First-principles data

When CoNiSi2 in #31 (+1% biaxial strain in the (001) plane) is calculated with PBEsol, the DOS within ~0.2 eV of E_F is 0.335 states/eV per atom, the energy relative to the unstrained structure is 2.339 meV/atom and the average in-plane stress (tensile positive) is 3.306 GPa.
When a sheet of CrNbSe4 (-1.2% biaxial strain in its plane) is calculated with PBEsol, the DOS within ~0.2 eV of E_F is 0.453 states/eV per atom, the spin polarization near the Fermi level is 6.78 %, the maximum local spin moment is 2.207 μB, the energy relative to the unstrained structure is 2.934 meV/atom and the average in-plane stress (tensile positive) is -1.029 N/m.
When CuZn2O3 in #156 is calculated with MACE-MPA-0 (machine-learned potential) (remark: without LO-TO splitting), the highest optical phonon frequency at Γ is 461 1/cm.
We ran LDA on matlockite-type bismuth chloride oxide and found that its V/N is 17.7 Å³/atom. Measurements on BiOCl (P4/nmm) find a volume of 18.49 Å³/atom (293 K, diffraction).
When InGa2AlO6 in #8 is calculated with PBEsol, the hole effective mass (harmonic mean over directions) is 3.202 m₀.
When Ru3Co in #187 (+1% biaxial strain in the (0001) plane) is calculated with PBEsol, the a is 2.686 Å, the c-axis length is 8.230 Å, the calculated density is 11.69 g cm⁻³, the average nearest-neighbor distance is 2.559 Å, the minimum distance from Co to its nearest neighbors is 2.541 Å and the distance from Co to its farthest first-shell neighbor is 2.686 Å.
We ran PBEsol on Hf2NbTiO8 in P-42m (+1.5% biaxial strain in the (001) plane, other dimensions held) (remark: doubtful) and found that its DOS within ~0.4 eV of E_F is 0.373 states/eV per atom.
When ZnSe in P4/nmm (+3% biaxial strain in the (001) plane) is calculated with PBE+D3(BJ) (remark: doubtful), the mean clamped-ion dielectric constant is 8.111. In experiments on unstrained ZnSe (F-43m), the electronic permittivity is 5.75 (286 K).